a (110)-oriented zinc-blende BePo surface (film 6.2 angstroms in thickness) was studied in DFT (r2SCAN), where its electron affinity (EA) equals 3.83 eV.

Ga2CuTa in #123 was studied in DFT-PBEsol, where its electronic density of states near the Fermi level (within about 0.4 eV) equals 0.235 states/eV per atom.

a (110)-oriented Ni2Pd3Fe3Mn2 surface in #99 (film 5.7 angstroms in thickness) was studied in hybrid DFT (HSE06) (remark: not the ground state), where its magnetization M equals 2.11 Bohr magnetons per atom.

Within hybrid DFT (HSE06), a neutral cobalt vacancy (V_Co) (site 5 of 6) in Cu2Co3 in #8 (Cu-rich environment, 30 atoms per supercell) (remark: doubtful: it includes the strain energy of another functional's geometry) is found to have a formation enthalpy of 0.76 eV.

Within rev-vdW-DF2, Nb6TaHf in #38 is found to have an electronic density of states near the Fermi level (within about 0.4 eV) of 1.390 states/eV per atom.

Within DFT (r2SCAN), Ba5Se4Te in Immm is found to have a reciprocal of the direction-averaged inverse hole effective mass of 0.559 m0.

CuCoTi2 in #225 was studied in PET-OMat-S (machine-learned potential), where its compression modulus equals 146 GPa.

The (10-11) surface of Ca4Ga2Al in R-3m (13.1 Å film) was studied in DFT-PBEsol, where its workfunction equals 2.99 eV.

Within DFT (r2SCAN), nickel replacing antimony (Ni_Sb) in Sb2Se2Te in #166 (1-in-26 replacement) (remark: doubtful: the moment doesn't fit the electron count, so bands are partly filled on this k-mesh) is found to have a total magnetization of the cell of 2.026 Bohr magnetons and a maximum local spin moment of 1.306 Bohr magnetons.

Within hybrid DFT (HSE06), Hf2WSi2 in P4/mbm is found to have an electronic density of states near the Fermi level (within about 0.2 eV) of 0.229 states/eV per atom.

Within HISS, strontium replacing barium (Sr_Ba) in Rh3BaGe2 in #191 (1-in-6 replacement) is found to have an electronic density of states near the Fermi level (within about 0.4 eV) of 0.256 states/eV per atom.

A two-dimensional (2D) nanosheet of Sn3Ge2Se10 in #12 (2-layer slab) was studied in r²SCAN+D3(BJ), where its ionization potential equals 6.11 eV.

O substituting for F in CsIF6 in R-3 (1 in 18) was studied in hybrid DFT (HSE06), where its substitutional energy equals 1.97 eV.

Within hybrid DFT (HSE06), indium replacing thallium (In_Tl) in CrTl2AgCl6 in #12 (1-in-8 replacement) is found to have a calculated largest energy gap near the Fermi level of 2.349 eV, a calculated energy gap between occupied and unoccupied states of 2.349 eV, a total magnetization of the cell of 12 Bohr magnetons and a maximum local spin moment of 2.890 Bohr magnetons.

Within r²SCAN+D3(BJ), bromine replacing sulfur (Br_S) in In2S3 in #167 (1-in-18 replacement) is found to have a calculated largest energy gap near the Fermi level of 0.920 eV and a calculated energy gap between occupied and unoccupied states of 0.000 eV. As measured, undoped In2S3 (beta, tetragonal, I41/amd) has a band gap of 2.0 eV (single crystal, optical absorption).

Within AM05, a neutral Ir vacancy (site 3 of 3) in Ir3NiSi2 in P-4m2 (24-atom cell, from the pure elements) (remark: doubtful: it includes the strain energy of another functional's geometry) is found to have a formation enthalpy of 2.00 eV.

A neutral Sb vacancy (site 1 of 3) in Sr2CaPd3Sb4 in P-4m2 (30-atom cell) was studied in r²SCAN+SOC, where its electronic density of states near the Fermi level (within about 0.4 eV) equals 0.428 states/eV per atom.

a (11-20)-oriented B4P2AsSb surface in #160 (film 6.7 angstroms in thickness) was studied in DFT (r2SCAN), where its mean distance to the closest neighbouring atom equals 1.984 angstrom, its extent of the slab's atomic coordinates along the surface normal equals 6.215 angstrom and its minimum distance between any two atoms equals 1.894 angstrom.

Within DFT (r2SCAN), a (110)-oriented In2Ca2Sr2N surface in #141 (film 5.5 angstroms in thickness) is found to have a workfunction of 2.76 eV.

Within DFT (r2SCAN), a (110)-oriented ZnNi4 surface in #87 (film 7.8 angstroms in thickness) is found to have a magnetization M of 0.49 Bohr magnetons per atom.

Within DFT (r2SCAN), Al6Ni5Ru in #65 is found to have a volume per atom of 12.0 Å³ per atom.

Within DFT-PBEsol, the (110) surface of V5W4Cr in P4/mmm (4.3 Å film) is found to have a surface energy γ of 3.22 J m-2.

Within MACE-MPA-0 (machine-learned potential), a (010)-oriented Ga3Co2La3 surface in #12 (film 10.9 angstroms in thickness) is found to have a surface energy γ of 1.23 J m-2.

a (001)-oriented Sn2PdMg2 surface in #141 (film 9.8 angstroms in thickness) was studied in hybrid DFT (HSE06), where its calculated VBM–CBM gap equals 0.00 eV.